DFT results

compound & space group & case & observed & functional & remark & highest phonon wavenumber at q = 0 (without LO–TO splitting) [cm⁻¹] \\
\hline
ordered Na$_{0.5}$Li$_{1.5}$BF$_{5}$ & #12 & +0.5% biaxial strain parallel to (001) & - & GGA-PBEsol & without LO-TO splitting & 1072 \\
FrKBr$_{2}$ & #166 & - & - & r²SCAN & without LO-TO splitting & 115 \\
BN & F-43m & -1% uniaxial strain along [001] & unstrained BN (zinc blende (cubic), F-43m): highest zone-centre phonon = 1056 cm⁻¹ (Raman scattering) & GGA-PBEsol & without LO-TO splitting & 1060 \\
CuSnBi & #216 & - & - & LDA & without LO-TO splitting & 112 \\
HfTi$_{2}$ & #191 & - & - & r²SCAN & without LO-TO splitting & 181 \\
Rb$_{2}$TiCl$_{6}$ & #164 & - & - & r²SCAN & without LO-TO splitting & 324 \\
MnAl & #221 & +2% biaxial strain parallel to (111) & - & LDA & without LO-TO splitting & 364 \\
ordered In$_{0.5}$Al$_{0.5}$Sb & #115 & - & - & LDA & without LO-TO splitting & 322 \\
In$_{4}$N$_{2}$PAs & #121 & - & - & PET-OMat-S (machine-learned potential) & without LO-TO splitting & 438 \\
HfZrCN & Pmma & - & - & GGA-PBEsol & without LO-TO splitting & 660 \\
Ca$_{2}$AgIn & #225 & - & - & LDA & without LO-TO splitting & 204 \\
MgCd$_{3}$Zn$_{2}$Se$_{6}$ & #156 & +1.6% biaxial strain parallel to (11-20) & - & HSE & without LO-TO splitting & 301 \\
ordered Ge$_{0.9}$Si$_{0.1}$ & #160 & - & - & GGA-PBEsol & without LO-TO splitting & 387 \\
RbMgBiBr$_{6}$ & #149 & - & - & AM05 & doubtful: it relaxed to a cell whose proportions differ from the given one's by over 8%; without LO-TO splitting & 259 \\
ordered Cd$_{0.2}$Hg$_{0.6}$Zn$_{0.2}$Se & #44 & pressurized to 2 GPa & - & Stillinger-Weber (force field) & without LO-TO splitting & 311 \\
Ag$_{3}$SbO$_{4}$ & #218 & ε_[110] = +1%, uniaxial & - & GGA-PBEsol & without LO-TO splitting & 620 \\